Computed values

* CuPd2Y3 (space group P4/mmm): rVV10 computed energy gap 0.00 eV
* Sr2HFCl2 (space group P-4m2): HSE12 electron effective mass m* 0.50 m₀
* Cr2WNb (space group Fm-3m): r2SCAN meta-GGA volumetric mass density 11.21 g/cm3, ⟨d_NN⟩ 2.636 Å, length of lattice vector a 6.087 Å, average distance from the Nb site to its 8 nearest neighbors 2.636 Å
* GaPd2La (space group P63/mmc), fixed ScPd2Ga cell: r2SCAN meta-GGA computed energy gap 0.00 eV
* aluminum tantalate (space group Cmmm): DFT (PBEsol) bulk modulus B 228 GPa
* WMoGa2O8F2 (space group P-4m2), uniaxial strain ε = -1.6% along [100]: DSH computed minimum direct energy gap 6.853 eV
* HfFeS2 (space group P-31m): r2SCAN meta-GGA (remark: not the ground state) volume per atom 16.3 Å³/atom
* YRbS2 (space group P63/mmc), biaxial ε_∥ = +0.75%, (10-10) plane: DFT (PBEsol) volume per atom 26.6 Å³/atom [measured: unstrained YRbS2 (R-3m): volume 26.95 Å³/atom (302 K, diffraction)]
* HfZrRu2Bi2 (space group P-4m2): PET-OMAD-S (machine-learned potential) formation energy from the elements -0.29 eV/atom
* Rb2CaI3Cl (space group Immm): DFT (PBEsol) bulk modulus B 15 GPa
* TiZrSi (space group I4/mmm), biaxial ε_∥ = -1.2%, (001) plane: DFT (PBEsol) (remark: without LO-TO splitting) highest phonon wavenumber at q = 0 (without LO–TO splitting) 358 cm-1
* InRuBa2O6 (space group Fm-3m), +1.5% biaxial strain in (111), no Poisson relaxation: B1WC (remark: not the ground state) total magnetic moment per atom 0.30 μB per atom
* BaMn2Sb2O (space group P4/mmm): DFT (PBEsol) DOS near E_F (about ±0.4 eV) 0.614 states/eV per atom, modulus of rigidity (Hill average) 30.04 GPa, polycrystalline Young's modulus (Hill) 77.57 GPa, maximum zone-centre phonon frequency ω_max of the modelled cell 372.9 cm-1, highest spin moment of any atom 2.988 μB, Poisson's ratio from the Hill-averaged bulk and shear moduli 0.291
* IrTa7 (space group Pm-3): r2SCAN meta-GGA length of lattice vector a 5.206 Å, volumetric mass density 17.17 g/cm3, ⟨d_NN⟩ 2.660 Å
* NbMn4Mg (space group F-43m): DFT-LDA (remark: doubtful) volume per atom 12.3 Å³/atom
* Mg2SnSiO6 (space group C2/m): rigid-ion Morse (force field) Θ_D (elastic) 493.6 K